Computed values

* Al2InNP2 (Imm2, orthorhombic), +3% biaxial strain parallel to (001): DFT-PBEsol V/N 19 Å³ per atom
* Zr3HfC4 (Pm-3m, cubic): PET-OMat-S (machine-learned potential) V/N 13 Å³ per atom
* InSc3O (Pm-3m, cubic): MACE-MPA-0 (machine-learned potential) V/N 18 Å³ per atom
* FrRb2Ag3As2 (R-3m): rMS-RPBEl V/N 34 Å³ per atom
* Lu2Se3 (R-3c, rhombohedral): SevenNet-l3i5+D3(BJ) (machine-learned potential) V/N 27 Å³ per atom
* orthorhombic perovskite GaYO3: MACE-MPA-0+D3(BJ) (machine-learned potential) V/N 11 Å³ per atom
* H2AlI5 (P1, triclinic): r2SCAN+D4 V/N 36 Å³ per atom
* magnetite (Fe3O4) (Fd-3m), -1.5% uniaxial strain along [001]: DFT-PBEsol (remark: doubtful) V/N 9 Å³ per atom; vs experiment: unstrained Fe3O4 (Fd-3m): volume 10.56 Å³/atom (diffraction)
* Ga3PtBa (I4mm, tetragonal): DFT-HSE06 V/N 22 Å³ per atom
* delafossite CuAlO2 (R-3m): DFT-r2SCAN V/N 10 Å³ per atom; vs experiment: volume 10.04 Å³/atom (diffraction)
* rhombohedral Ni3C: DFT-HSE06 V/N 10 Å³ per atom
* La3CSb (Pm-3m, cubic): DFT-r2SCAN V/N 28 Å³ per atom
* Ni2AgAl3 (Cmmm): DFT (LDA) V/N 13 Å³ per atom
* Ru3ZrSi2 (P6/mmm, hexagonal): BEEF-vdW V/N 16 Å³ per atom
* Hf3Sb2 (R-3m, rhombohedral): DFT-r2SCAN V/N 24 Å³ per atom
* ScCo3B2 (P6/mmm), +1% uniaxial strain along [11-20]: MACE-MPA-0 (machine-learned potential) V/N 10 Å³ per atom; vs experiment: unstrained ScCo3B2 (P6/mmm): volume 10.23 Å³/atom (diffraction)
* SnAgAu (F-43m, cubic): N12 V/N 22 Å³ per atom
* TlPF6 (R-3m, rhombohedral): DFT-PBEsol V/N 15 Å³ per atom; vs experiment: TlPF6 (Pa-3): volume 15.64 Å³/atom (diffraction)
* InAlO2 (P63/mmc): DFT (LDA) V/N 11 Å³ per atom
* NiFe5 (P4/mmm, tetragonal): HISS (remark: not the ground state) V/N 12 Å³ per atom
* Al3Rh2Nb (P4/mmm, tetragonal), +2% biaxial strain parallel to (001): DFT-r2SCAN V/N 15 Å³ per atom
* Li2ClI (I-42d): PET-OMat-S (machine-learned potential) V/N 27 Å³ per atom
* Ga2InAl2As5 (Cm, monoclinic), -1.2% biaxial strain parallel to (010): DFT-PBEsol V/N 23 Å³ per atom
* CdI2-type HfS2, +1.5% uniaxial deformation along [11-20]: PET-OMat-S+D3(BJ) (machine-learned potential) V/N 22 Å³ per atom